At the GGA-PBEsol level, BaTeS$_2$ (100) (space group P$\bar{4}$2$_1$m) (7.2 Å thin film) shows an E$_{vac}$ − E$_{CBM}$ of 4.19 eV.
According to DFT-LDA, ordered ZnS$_{0.5}$Te$_{0.5}$ (11$\bar{2}$0) (space group R3m) (6.1 Å thin film) has an E$_{vac}$ − E$_{CBM}$ of 3.87 eV.
Experimentally, bulk Ag2O (Pn-3m) has a band gap of 1.4 eV (direct, approximate). At the GGA-PBEsol level, cubic disilver oxide (111) (space group Pn$\bar{3}$m) (10.9 Å thin film) shows a computed VBM–CBM gap of 0.39 eV.
According to DFT-LDA, ordered TiSTe$_{0.75}$Se$_{0.25}$ (space group P3m1) (remark: doubtful: it includes the strain energy of another functional's geometry) has an enthalpy of mixing ΔH$_{mix}$ from the P3m1 end members TiSSe and TiSTe of -0.848 meV atom⁻¹.
At the GGA-PBE level, the (001) surface of LaMnSi2 (space group Cmcm) (6.0 Å film) shows a ⟨d$_{NN}$⟩ of 2.558 Å, a separation of the film's two opposite outermost atomic planes of 4.242 Å and a minimum interatomic distance of 2.346 Å.
At the GGA-PBE level, a 2D sheet of ordered PbSnSe$_{0.5}$S$_{2.5}$ (remark: doubtful) shows an E$_{vac}$ − E$_{CBM}$ of 6.39 eV.
According to r²SCAN, TiWAgCu$_2$ (space group I4mm) has a computed VBM–CBM gap of 0.00 eV.
At the GGA-PBEsol level, an O-for-F substitution (4-fold site) in ordered Mg$_{0.5}$Cd$_{0.5}$F$_2$ (space group Cmmm) (doped with 6.25% oxygen and biaxially strained by +1.5% in the (010) plane (tetragonal {110})) shows a M$_{tot}$ per cell of 1 μ_B and a largest atomic spin magnetic moment of 0.821 μ_B.
Measurements on bulk AlRu (Pm-3m) find a band gap of 0 eV (metallic, no gap). According to r²SCAN, B2 AlRu (110) (space group Pm$\bar{3}$m) (6.4 Å thin film) has a computed VBM–CBM gap of 0.00 eV.
According to GGA-PBEsol, ordered Hf$_{0.5}$Ti$_{0.5}$Si$_2$ (space group P2$_1$/m) has an a-axis lattice constant of 7.166 Å, a lattice parameter b of 3.596 Å and a unit cell dimension c of 7.182 Å.
At the GGA-PBEsol level, WGeSi (001) (space group Cmcm) (9.2 Å thin film) shows a ⟨d$_{NN}$⟩ of 2.550 Å, a separation of the film's two opposite outermost atomic planes of 7.413 Å and a minimum interatomic distance of 2.512 Å.
According to PBEsol+D3, a neutral vacancy on the Te sublattice (site 4 of 6) in BiSb$_3$Te$_6$ (space group Cm) (30-atom cell, μ$_i$ = μ$_i$(pure element)) (remark: doubtful: it includes the strain energy of another functional's geometry) has a formation energy of 1.79 eV.